Simulation summary

HSE06 predicts that orthorhombic Mo3VTe8 [Pmm2] has a density of states within about 0.4 eV of the Fermi level of 0.242 states/eV per atom, a spin polarisation near the Fermi level of -12.19 % and a largest spin moment on one atom of 1.693 μB. HSEsol gives ScMnCl5 [C2/c] (spins parallel) a net magnetic moment of 0.71 μB/atom. HSE06 predicts that monoclinic TiNb4 [C2/m] (+0.8% strain applied along the [100] axis) has a density of states within about 0.2 eV of the Fermi level of 1.010 states/eV per atom, an energy relative to the unstrained cell of 0.492 meV/atom and a uniaxial stress, positive in tension of 1.280 GPa. HSE06 gives rhombohedral BaLaNO [R3m] (ε_biax = -2.4% in the (0001) plane, all other strains zero) a theoretical band gap of 1.69 eV. r2SCAN+rVV10 predicts that orthorhombic V4Pd [Fmmm] (P = 12 GPa) has a density of states within about 0.2 eV of the Fermi level of 1.095 states/eV per atom. PET-OMat-S (machine-learned potential) predicts that NbAu2Co [P4/mmm] (on the lattice of NbIr2Co) has a bulk modulus of 315 GPa. r2SCAN predicts that hexagonal Au2AgCu2In [P-6m2] has a density of states within about 0.2 eV of the Fermi level of 0.284 states/eV per atom. r2SCAN gives rhombohedral MgCd6S7 [R3m] ((0001) plane strained biaxially by +0.75%) a mean electron effective mass of 0.18 m_e. PBEsol gives tetragonal La2Ir3CuZn4 [P-4m2] (remark: without LO-TO splitting) a highest zone-center phonon frequency of 239 cm-1. r2SCAN+D3(BJ) gives triclinic C6H2B2Cl2Se4 [P-1] ((001) plane strained biaxially by -1%) (remark: doubtful) a hole mass (harmonic mean over directions) of 2.688 m_e. r2SCAN gives tetragonal TaIr3Al2 [P4/mmm] (P = 20 GPa) a theoretical band gap of 0.00 eV. PET-OMat-S (machine-learned potential) predicts that cubic V3Co [Pm-3n] (+3% strain applied along the [110] axis) has a volume of 12.7 Å³/atom. PBEsol predicts that monoclinic Hf2PtGe [P21/m] (remark: without LO-TO splitting) has a highest zone-center phonon frequency of 218 cm-1. PET-OMat-S (machine-learned potential) gives orthorhombic LaCuAg3Si2 [Amm2] ((001) plane strained biaxially by +1.5%) a volume of 18.7 Å³/atom. PET-OMat-S (machine-learned potential) gives tetragonal Nd2FeCoO6 [P4/mmm] (P = 10 GPa) a volume of 10.5 Å³/atom. PBEsol predicts that tetragonal Sr3Pb5O8 [I4mm] has a volume of 18.4 Å³/atom. HSE06 predicts that tetragonal Ni4SnSb [P4mm] (+1.5% shear deformation between [001] and [110]) has a theoretical band gap of 0.00 eV. r2SCAN predicts that Ru5NiAl6 [Cmmm] has a density of states within about 0.4 eV of the Fermi level of 0.570 states/eV per atom. vdW-DF predicts that trigonal Ga2TeSe [P3m1] (remark: doubtful: the gap is so narrow that the bands may be inverted) has a mean electron effective mass of 0.09 m_e. PET-OMat-S (machine-learned potential) predicts that trigonal AuAgPd2In2 [P3m1] has an elastic constant C11 of 158.5 GPa, an elastic constant C12 of 99.31 GPa, an elastic constant C13 of 74.02 GPa, an elastic constant C33 of 159.2 GPa and an elastic constant C44 of 17.01 GPa. PBEsol gives rhombohedral La4Ti3O12 [R-3] ((0001) plane strained biaxially by +1.6%) a volume of 12.3 Å³/atom. Experimentally, unstrained La4Ti3O12 (R-3) has a volume of 12.33 Å³/atom (diffraction). MS1 gives rhombohedral Mn6Te5S [R32] (remark: not the ground state; doubtful: it relaxed to a cell whose proportions differ from the given one's by over 8%) a density of states within about 0.4 eV of the Fermi level of 0.311 states/eV per atom, a spin polarisation near the Fermi level of 2.12 % and a largest spin moment on one atom of 4.442 μB. r2SCAN+rVV10 gives cubic BaNiO3 [Pm-3m] a net magnetic moment of 0.28 μB/atom. PET-OMAD-S+D3(BJ) (machine-learned potential) gives tetragonal ScSF [P4/nmm] a bulk modulus of 132 GPa.